DFT-PBE gives CuPt-ordered InGaSb2 [R3m] a cell volume per atom of 33.8 A^3/atom.
PBE+D4 predicts that Cd3ZnSe2Te2 [Cmm2] has a cell volume per atom of 30.2 A^3/atom.
DFT-PBEsol gives cesium palladium iodide (Cs2PdI6) [I4/mmm] a cell volume per atom of 39.2 A^3/atom.
DFT-r2SCAN gives In2Ga4P3As3 [Cm] a cell volume per atom of 23.2 A^3/atom.
DFT-PBEsol predicts that Nb2C [P-3m1] has a cell volume per atom of 13.8 A^3/atom.
DFT-PBEsol predicts that tantalum niobium phosphide (TaNbP2) [Cm] has a cell volume per atom of 15.5 A^3/atom.
DFT-r2SCAN predicts that seifertite (silicon dioxide) [Pbcn] has a cell volume per atom of 7.7 A^3/atom. In experiments on SiO2 (P3121), the volume is 12.56 Å³/atom (diffraction).
PET-OMat-S (machine-learned potential) gives L12 PrPt3 a cell volume per atom of 18.7 A^3/atom.
DFT-PBEsol predicts that Ge5Si3C2 [R3m] has a cell volume per atom of 17.3 A^3/atom.
DFT-r2SCAN predicts that PbCdHgSeTe2 [Cm] has a cell volume per atom of 33.8 A^3/atom.
MACE-MPA-0 (machine-learned potential) gives NaNbO3 [R3c] a cell volume per atom of 12.6 A^3/atom. Experiment gives it a volume of 11.93 Å³/atom (84 K, diffraction).
Stillinger-Weber (force field) predicts that Zn2STe [P3m1] has a cell volume per atom of 24.3 A^3/atom.
SevenNet-l3i5 (machine-learned potential) predicts that indium gallium aluminum antimonide (InGa2AlSb4) [Cm] has a cell volume per atom of 31.4 A^3/atom.
PW91 gives elemental silver a cell volume per atom of 17.8 A^3/atom. Experimentally, it has a volume of 17.05 Å³/atom (293 K, diffraction).
Stillinger-Weber (force field) gives cadmium mercury sulfide (Cd3HgS4) [Pm] a cell volume per atom of 24.9 A^3/atom.
PET-MAD-S 1.6 (machine-learned potential) gives TlAlPSb [P3m1] a cell volume per atom of 28.0 A^3/atom.
DFT-r2SCAN predicts that beta-trilithium phosphate has a cell volume per atom of 9.6 A^3/atom. When Li3PO4 (Pmn21) is measured, the volume is 9.72 Å³/atom (diffraction).
PET-OMat-S (machine-learned potential) predicts that BAl3N4 [P-43m] has a cell volume per atom of 9.4 A^3/atom.
PET-OMat-S (machine-learned potential) predicts that tin platinum sulfide (Sn3PtS8) [R-3m] has a cell volume per atom of 23.7 A^3/atom.
DFT-r2SCAN predicts that rhenium carbide (Re2C) [P63/mmc] has a cell volume per atom of 11.5 A^3/atom.
DFT-PBE predicts that bismuth ruthenium oxide (BiRuO3) [R3c] has a cell volume per atom of 12.3 A^3/atom.
SevenNet-0 (machine-learned potential) predicts that CdGa2S4 [C2] has a cell volume per atom of 23.6 A^3/atom. In the lab, CdGa2S4 (I-4) shows a volume of 22.37 Å³/atom (diffraction).
DFT-PBE gives SnSi5Ge5C [Pm] a cell volume per atom of 20.9 A^3/atom.
PET-OMAD-S (machine-learned potential) gives MgCdSSe [Pmm2] a cell volume per atom of 25.3 A^3/atom.
DFT-PBEsol gives In5GaAl2P6Sb2 [Pm] a cell volume per atom of 25.4 A^3/atom.
DFT-PBEsol predicts that Co6Ni2SiGe3 [Pm] has a cell volume per atom of 11.0 A^3/atom.
PBE+D3(BJ) predicts that Cs5KTe2H2 [I4/mmm] has a cell volume per atom of 39.2 A^3/atom.
r2SCAN+rVV10 predicts that PbSb2Te4 [R-3m] has a cell volume per atom of 33.3 A^3/atom.
PET-OMat-S+D3(BJ) (machine-learned potential) gives BiSbTe3 [P2/m] a cell volume per atom of 33.0 A^3/atom.
SevenNet-l3i5 (machine-learned potential) predicts that lithium hexafluorohafnate [P-31m] has a cell volume per atom of 11.4 A^3/atom. Experimentally, Li2HfF6 (P-31m) has a volume of 11.06 Å³/atom (293 K, diffraction).
GFN1-xTB (tight binding) gives aluminum arsenide a cell volume per atom of 21.7 A^3/atom. Experiment gives it a volume of 22.67 Å³/atom (diffraction).
DFT-PBEsol gives indium aluminum telluride (InAlTe3) [R-3] a cell volume per atom of 29.1 A^3/atom.